We ran DFT (r2SCAN) on the (010) surface of Pt2GeSi (Pmc21) (6.1 Å film) and found that its density of states within about 0.2 eV of the Fermi level is 0.511 states/eV per atom.
When sulvanite-type Cu3TaSe4 (P-43m) is calculated with PET-OMat-S (machine-learned potential), the formation energy is -0.52 eV per atom.
When P replacing O (P(O)) in rhombohedral BiLi2NbO6 (R-3) (16.7% P) is calculated with DFT (PBEsol), the net spin moment of the cell is 1 μB and the largest spin moment on one atom is 0.273 μB.
When a sheet of Sb2Se3 (Pnma) (1 layer) is calculated with r2SCAN0, the ionization energy is 5.97 eV. As measured, Sb2Se3 (orthorhombic, Pbnm setting, Pnma) has an ionisation energy of 5.13 eV ((100) face, XPS valence band edge and secondary electron cut-off).
We ran DFT (LDA) on YAlO3 (R32) and found that its formation energy is -3.66 eV per atom. Experiment gives YAlO3 (perovskite, Pnma) a formation enthalpy of -1813.4 kJ/mol (298 K).
When Co replacing Fe (Co(Fe)) in tetragonal Al5Cu4Fe (P4/mmm) (1 in 4) is calculated with DFT (PBE) (remark: doubtful: it includes the strain energy of another functional's geometry), the substitution energy is -0.31 eV.
When Ta replacing Mo (Ta(Mo)) (next to 6 Te) in trigonal Mo4SSe3Te4 (P3m1) (1 in 16) is calculated with r2SCAN+rVV10, the net spin moment of the cell is 1 μB and the largest spin moment on one atom is 0.161 μB.
We ran SevenNet-l3i5+D3(BJ) (machine-learned potential) on orthorhombic BiLi9Sb2 (Immm) and found that its formation energy is -0.66 eV per atom.
When a two-dimensional crystal of monoclinic Hf2S3Te3 (Pm) (3 layers) is calculated with PBE+D3(BJ), the mean distance to the nearest neighbour is 2.615 Å, the height between the outermost atoms is 25.91 Å and the mean spacing of the layers is 9.563 Å.
When rhombohedral BiGaO3 (R3c) is calculated with r2SCAN+rVV10, the volume is 11.9 Å³ per atom.
When the orthorhombic HfSi4Ti (010) surface (Amm2) (7.2 Å film) is calculated with DFT (PBE), the surface energy is 1.90 J/m².
When Si replacing N (Si(N)) in rock-salt InN (Fm-3m) (1 in 16) is calculated with HSE06+D3(BJ)-ATM, the calculated gap between filled and empty levels is 0.000 eV.
When orthorhombic CN2Ti3 (Immm) is calculated with DFT (PBEsol), the lattice constant a is 2.992 Å, the lattice constant b is 4.227 Å, the lattice constant c is 8.996 Å, the density is 5.360 g/cm³, the mean distance to the nearest neighbour is 2.110 Å and the shortest distance between two atoms is 2.107 Å.
We ran PET-OMat-S (machine-learned potential) on the wurtzite SeZn (11-20) surface (P6_3mc) (4.0 Å film) and found that its surface energy is 0.22 J/m². Experiment gives SeZn (F-43m) a surface energy of 0.6 J/m² ((110) face, fracture energy, fracture experiments).
When MoWSi4 (Cmmm) is calculated with DFT (LDA), the density of states within about 0.4 eV of the Fermi level is 0.136 states/eV per atom.
We ran PET-MAD-S 1.6+D3(BJ) (machine-learned potential) on monoclinic CaCdI4 (P2/m) and found that its bulk modulus is 15 GPa.
When the tetragonal PtS (101) surface (P4_2/mmc) (12.2 Å film) is calculated with RPBE, the calculated band gap is 0.49 eV. In experiments on PtS (tetragonal, B17, P42/mmc), the band gap is 0.64 eV (polycrystal, thermal gap, p-type).
When Al2CO (P-6m2) is calculated with DFT (r2SCAN), the volume is 10.4 Å³ per atom.
When the (110) surface of Ti4CN3 (P4/mmm) (8.5 Å film) is calculated with DFT (PBE), the work function is 3.15 eV.
When a neutral Sr vacancy defect (v(Sr)) in tetragonal AsHSr2 (P4/mmm) (32-atom cell, from the pure elements) is calculated with DFT (PBE) (remark: doubtful: it includes the strain energy of another functional's geometry), the formation energy is 2.38 eV.
We ran DFT (PBEsol) on half-Heusler NiSiTi and found that its calculated band gap is 0.78 eV.
When Bi replacing Te (Bi(Te)) (site 2 of 3) in trigonal MoSeTe3W (P-3m1) (1 in 18) is calculated with rev-vdW-DF2 (remark: doubtful), the net spin moment of the cell is 0.202 μB and the largest spin moment on one atom is 0.030 μB.
When CoNi3 (I4/mmm) is calculated with DFT (PBEsol), the lattice constant a is 3.452 Å, the lattice constant c is 6.959 Å, the density is 9.414 g/cm³, the mean distance to the nearest neighbour is 2.441 Å and the shortest distance between two atoms is 2.441 Å.
When a two-dimensional crystal of SbTe4V is calculated with DFT (PBEsol), the magnetic moment is 0.17 μB per atom.